Calculations on In<sub>2</sub>Ga<sub>2</sub>SSe<sub>3</sub> (P3m1) (-1% biaxial strain parallel to (0001)) with PET-OMat-S+D3(BJ) (machine-learned potential) yield a V/N of 25.7 Å3/atom.
With GGA-PBEsol, we obtain for Ta<sub>2</sub>IrCo<sub>5</sub> (Amm2) a V/N of 12.2 Å3/atom.
With GGA-PBEsol, we obtain for MgCd3S2Se2 (Cm) a V/N of 25.9 Å3/atom.
Calculations on gamma-Li<sub>3</sub>VO<sub>4</sub> with DFT-LDA yield a V/N of 10.3 Å3/atom. In experiments on Li3VO4 (Pmn21), the volume is 10.65 Å³/atom (diffraction).
Calculations on TiSi2 (I4/mmm) with DFT-LDA yield a V/N of 13.7 Å3/atom. As measured, TiSi2 (Fddd) has a volume of 14.14 Å³/atom (diffraction).
With GGA-PBEsol, we obtain for In<sub>3</sub>Al<sub>3</sub>P<sub>2</sub>As<sub>4</sub> (Cm) (+1.6% biaxial strain parallel to (010)) a V/N of 25.0 Å3/atom.
With GGA-PBE, we obtain for Ta<sub>3</sub>NbSe<sub>10</sub> (Pmm2) a V/N of 26.6 Å3/atom.
Calculations on Zr2CN (P4/mmm) (+2.25% uniaxial strain along [100]) with DFT-LDA yield a V/N of 12.2 Å3/atom.
With PET-MAD-S 1.6 (machine-learned potential), we obtain for LaGaO3 (Imma) (+1.5% biaxial strain in the (010) plane) a V/N of 12.0 Å3/atom. Experiment gives unstrained LaGaO3 (Pnma) a volume of 11.74 Å³/atom (diffraction).
With PET-MAD-S 1.6 (machine-learned potential), we obtain for CdHgZn<sub>2</sub>S<sub>4</sub> (Cm) (-3% biaxial strain parallel to (100)) a V/N of 21.7 Å3/atom.
Calculations on GeSi<sub>3</sub>O<sub>8</sub> (C2/m) with PBE+D3(BJ) yield a V/N of 8.3 Å3/atom.
Calculations on HfTi<sub>2</sub>N<sub>3</sub> (Immm) with GGA-PBE yield a V/N of 10.4 Å3/atom.